First-principles data

Crystal	Space group	System	Theory	Remark	Result	experiment
TiSiC2	P63mc, #186	(0001) in-plane biaxial strain of +1.5%	DFT (LDA)	-	electron effective mass m* 0.38 m₀	-
Ba2SnTiO6	P4mm, #99	-	DFT-HSE06	-	calculated band gap 3.70 eV	-
ZrSnS2Se2	P3m1	+2% uniaxial strain along [1-100]	PBE+D3(BJ)	-	average volume per atom 23.8 Å³/atom	-
B1 InN	-	-	DFT (LDA)	doubtful: it includes the strain energy of another functional's geometry	E_form -0.01 eV/atom	InN (P63mc): formation enthalpy -4.8 kcal/mol (298 K)
Ag2Co2TeO6	C2/m, #12	-	PBE+U	-	maximum local spin moment 2.710 Bohr magnetons	-
RuCuAl	F-43m, #216	-	DFT-PBE	-	E_form 0.27 eV/atom	-
LiZnPO4	Pnma, #62	-	DFT-PBEsol	-	D_calc 3.937 g/cm^3; avg. NN distance rNN 1.696 Å; lattice parameter a 10.14 Å; b lattice parameter 5.920 Å; c 4.702 Å; average Zn-site bond length (6 nearest neighbors) 2.115 Å	-
Si2SbAsTe5	P3m1	P3m1 order with 20% unlike pairs	rev-vdW-DF2	-	lattice parameter a 4.148 Å; c 16.75 Å; D_calc 5.924 g/cm^3; avg. NN distance rNN 2.909 Å	-
HfSiO4	F-43m, #216	-	DFT-PBEsol	-	lowest optical phonon frequency at Γ (imaginary shown as negative) 54.29 cm-1; mean high-frequency relative permittivity 2.243; n∞ (orientational average) 1.498; refractive index difference ne − no 0.000	HfSiO4 (phase not stated): electronic permittivity 3.8
RbNaSe	F-43m, #216	-	DFT-PBE	doubtful	harmonic mean of the directional hole effective masses 2.442 m₀	-
α-quartz SiO2	P3221, #154	-	GW (G0W0@PBE)	-	calculated band gap 8.70 eV	band gap 9.0 eV (quartz, approximate)
NaNbSe2	P63/mmc, #194	-	GW (G0W0@PBEsol)	-	calculated band gap 0.81 eV	-
WMo3	Pmma, #51	uniaxial strain ∥ [001]: +3.6%, transverse dimensions constant	TPSS	-	density of electronic states g(E) within roughly 0.2 eV on either side of the Fermi level 0.580 states/eV per atom	-
Ca4Bi2PN	Amm2, #38	-	PET-MAD-S 1.6 (machine-learned potential)	without LO-TO splitting	highest phonon wavenumber at q = 0 (without LO–TO splitting) 399 cm-1	-
AlCu	R-3m, #166	-	PET-OMat-S (machine-learned potential)	-	average volume per atom 13.6 Å³/atom	AlCu (C2/m): volume 14.03 Å³/atom (diffraction)
Ge3Si3N8	C2	-	DFT-PBE	-	electron effective mass m* 0.34 m₀	-
MoRu	P-6m2, #187	-1% uniaxial strain parallel to [11-20]	DFT-PBEsol	-	c 4.408 Å; D_calc 11.47 g/cm^3; avg. NN distance rNN 2.710 Å; min. Mo–1NN distance 2.710 Å; maximum first-shell Mo–neighbour separation r_max 2.744 Å; mean ε_trans 0.321 %	-
CsAsF6	R-3, #148	-	RPBE	-	electron effective mass m* 1.33 m₀	-
Ge2As2Te5	P-3m1, #164	at 1.5 GPa	DFT (LDA)	doubtful: the gap is so narrow that the bands may be crossed or inverted	calculated band gap 0.06 eV	-
TiTa2Al9	Fmmm, #69	(001) in-plane biaxial strain of +1.5%	EAM (force field)	-	lowest optical phonon frequency at Γ (imaginary shown as negative) -44.49 cm-1	-
GeSn2N4	P21/m, #11	-	DFT (LDA)	-	D_calc 5.895 g/cm^3; avg. NN distance rNN 1.909 Å; lattice parameter a 8.440 Å; b lattice parameter 3.279 Å; c 8.524 Å; conventional unit-cell parameter β 119.0 degrees	-
Mo4Se3Te5	Pm, #6	+2% uniaxial strain parallel to [010]	DFT (LDA)	doubtful: the average over energy may be far from the value at the Fermi level itself, and can even change the other way	density of electronic states g(E) within roughly 0.4 eV on either side of the Fermi level 0.381 states/eV per atom	-
rocksalt AgCl	-	uniaxial strain ∥ [001]: +1.6%, transverse dimensions constant	GLLB-SC	-	calculated band gap 2.36 eV	unstrained AgCl (Fm-3m): band gap 3.0 eV
MgHgSe2	Pm, #6	ε_biax = +1% in the (001) plane, all other strains zero	DFT-PBEsol	-	avg. NN distance rNN 2.609 Å; min. Mg–1NN distance 2.587 Å; maximum first-shell Mg–neighbour separation r_max 2.600 Å	-
ferroelectric LiNbO3	-	-	DFT-PBE	-	calculated smallest valence-to-conduction band gap at the same k-point 3.548 eV	smallest direct gap 4.3 eV (single crystal, 298 K, direct transition)
CdS	P63mc, #186	-	DFT (LDA)	-	average volume per atom 23.7 Å³/atom	CdS (F-43m): volume 24.81 Å³/atom (diffraction)
Mg2AsI	P3m1, #156	(10-10) in-plane biaxial strain of -2.25%	r²SCAN0	-	calculated smallest valence-to-conduction band gap at the same k-point 3.629 eV	-
KLiNb2O6	R3m, #160	-	DFT-HSE06	-	calculated smallest valence-to-conduction band gap at the same k-point 3.432 eV	-
PbTl2GeTe2	-	two-dimensional crystal, uniaxial strain εxx = -1.2%, x ∥ shortest lattice vector	DFT-PBEsol	-	avg. NN distance rNN 2.782 Å; vertical height h between the lowest and highest atoms 9.224 Å; min. Tl–1NN distance 2.653 Å; maximum first-shell Tl–neighbour separation r_max 2.903 Å; in-plane transverse strain 0.344 %	-
HGaO2	Pnnm, #58	-	DFT-r2SCAN	-	D_calc 5.532 g/cm^3; avg. NN distance rNN 1.403 Å; lattice parameter a 4.264 Å; b lattice parameter 4.878 Å; c 2.965 Å; shortest interatomic distance involving Ga 1.991 Å	HGaO2 (orthorhombic, Pnma): density 5.23 g/cm³ (298 K)
SnO	-	two-dimensional crystal, strained +2% along both in-plane axes	PET-OMAD-S (machine-learned potential)	-	lowest optical phonon frequency at Γ (imaginary shown as negative) 106.2 cm-1	-
SrSn3O4	-	two-dimensional crystal	PBE+D3	doubtful	ionization potential 4.85 eV	-